optB88-vdW run on Cs2TeI6 (Fm-3m) finished: calculated widest gap near the Fermi level = 0.954 eV, calculated gap between filled and empty levels = 0.954 eV [lab value: band gap 1.5 eV (indirect)]
DFT-PBE run on ScGaO3 (R3c) finished: calculated widest gap near the Fermi level = 3.566 eV, calculated gap between filled and empty levels = 3.566 eV
vdW-DF-cx run on Ta2Se5 (C2/m) finished: volume = 22.4 Å³ per atom
EAM (force field) run on CoAl2 (I4/mmm), (001) surface, 12.4 Å film finished: surface energy = 1.16 J/m²
DFT-PBE run on MnP-type PdSi, (001)-oriented surface, 12.2 Å thick (remark: doubtful: it includes the strain energy of another functional's geometry) finished: surface energy = 1.53 J/m²
DFT-PBEsol run on Fe2CoNi (Cmcm), (001) surface, 8.2 Å film finished: calculated band gap = 0.00 eV
DFT-PBE run on Al6PAs2Sb3 (P3m1), Si_{Sb} (site 3 of 3), sublattice concentration 1/12 (remark: doubtful: the moment doesn't fit the electron count, so bands are partly filled on this k-mesh) finished: net spin moment of the cell = 0.556 μB, largest spin moment on one atom = 0.028 μB
DFT-PBE run on RbTiPBr2 (P-6m2), neutral Cu interstitial, 35-atom cell finished: density of states within about 0.4 eV of the Fermi level = 0.317 states/eV per atom
DFT-PBEsol run on bcc Fe (Im-3m) finished: volume = 10.8 Å³ per atom [lab value: volume 11.78 Å³/atom (diffraction)]
DFT-r2SCAN run on Sn2SiGeO8 (Immm) finished: bulk modulus = 243 GPa
r²SCAN+rVV10 run on CdCl2-type CoCl2, atomically thin sheet, 5 monolayers finished: largest spin moment on one atom = 2.603 μB
MACE-MPA-0 (machine-learned potential) run on CoAgCu2 (P-6m2), (11-20)-oriented surface, 3.9 Å thick finished: surface energy = 1.26 J/m²